PBE run on Hf3As2S3 (space group P-62m, #189) finished: a = 7.188 Å, lattice constant c = 3.693 Å, mass density = 7.853 g cm⁻³, average nearest-neighbor distance ⟨dNN⟩ = 2.593 Å, shortest interatomic distance d_min = 2.498 Å
PBE run on AlScSb2 (space group R3m, #160), magnesium substituting for scandium (MgSc), 1 of 7 replaced finished: a = 4.431 Å, lattice constant c = 23.29 Å, ⟨dNN⟩ (dopant site, 4-fold coordination) = 2.850 Å, per-atom volume change ΔV/V0 = -0.528 %
PBE run on sulvanite Cu3NbSe4 (space group P-43m), Te substituting for Se, 1 in 16 finished: a = 5.750 Å, ⟨dNN⟩ (dopant site, 4-fold coordination) = 2.619 Å, per-atom volume change ΔV/V0 = 0.914 %
LDA run on magnesium tin nitride (MgSnN2) (space group R3m, #160) finished: a = 3.374 Å, lattice constant c = 16.64 Å
PBE+D3(BJ) run on SnTaS2Se2 (space group P3m1, #156), chlorine substituting for selenium (ClSe) (next to 3 Ta), Cl doping level: 25% finished: a = 3.565 Å, lattice constant c = 11.91 Å, ⟨dNN⟩ (dopant site, 3-fold coordination) = 2.621 Å, per-atom volume change ΔV/V0 = -0.168 %
PBE run on Nb2BP (space group P6_3/mmc, #194) finished: a = 3.339 Å, lattice constant c = 11.72 Å, mass density = 6.678 g cm⁻³, average nearest-neighbor distance ⟨dNN⟩ = 2.359 Å, shortest interatomic distance d_min = 2.290 Å
PBEsol run on delta-niobium(III) nitride finished: a = 4.380 Å, mass density = 8.453 g cm⁻³, average nearest-neighbor distance ⟨dNN⟩ = 2.190 Å, average distance between N and its 6 nearest neighbours = 2.190 Å [expt.: a = 4.37 Å (NaCl type), density 8.43 g/cm³ (B1 (NaCl))]
PBE run on Sn2Mg3Pd3 (space group Pmm2, #25), aluminum substituting for tin (AlSn) (site 2 of 2), Al doping level: 25% finished: a = 4.386 Å, b = 6.191 Å, lattice constant c = 5.301 Å, ⟨dNN⟩ (dopant site, 12-fold coordination) = 2.879 Å, per-atom volume change ΔV/V0 = -2.471 %
PBEsol run on bismuth oxyselenide (Bi2O2Se) (space group I4/mmm, #139) finished: a = 3.877 Å, lattice constant c = 12.15 Å [expt.: a = 3.88, c = 12.16 Å (tetragonal layered)]
PBE run on SiGe (space group C2/c, #15) finished: a = 7.946 Å, b = 7.933 Å, lattice constant c = 6.860 Å
r2SCAN run on Zr5Te4 (space group I4/m, #87) finished: a = 10.86 Å, lattice constant c = 3.881 Å, mass density = 7.012 g cm⁻³, average nearest-neighbor distance ⟨dNN⟩ = 2.953 Å, shortest interatomic distance d_min = 2.936 Å [expt.: a = 10.766, c = 3.842 Å (293 K, diffraction)]
PBEsol run on WGeSi (space group Amm2, #38), tin substituting for germanium (SnGe) (next to 1 Ge, 4 Si and 5 W), Sn doping level: 12.5% finished: a = 3.270 Å, b = 6.561 Å, lattice constant c = 16.12 Å, ⟨dNN⟩ (dopant site, 10-fold coordination) = 2.736 Å, per-atom volume change ΔV/V0 = 1.959 %
PBE run on Al3Pt2Nb (space group Pmc2_1, #26), copper substituting for platinum (CuPt) (11-fold site), 1 of 8 replaced finished: a = 4.096 Å, b = 8.334 Å, lattice constant c = 5.504 Å, ⟨dNN⟩ (dopant site, 11-fold coordination) = 2.743 Å, per-atom volume change ΔV/V0 = -0.406 %
r2SCAN run on D019 Ti3Ga (space group P63/mmc) finished: a = 5.688 Å, lattice constant c = 4.614 Å [expt.: a = 5.741 Å (D0_19 (Ni3Sn type))]
r2SCAN run on AlIn5As6 (space group P1, #1), magnesium substituting for indium (MgIn) (site 2 of 5), 1 of 20 replaced finished: a = 4.247 Å, b = 8.521 Å, lattice constant c = 9.553 Å, ⟨dNN⟩ (dopant site, 4-fold coordination) = 2.581 Å, per-atom volume change ΔV/V0 = -0.338 %
r2SCAN run on GeSi4 (space group Cm), As substituting for Ge (site 2 of 2), 1 in 6 finished: a = 6.697 Å, b = 3.873 Å, lattice constant c = 15.95 Å, ⟨dNN⟩ (dopant site, 4-fold coordination) = 2.421 Å, per-atom volume change ΔV/V0 = -0.327 %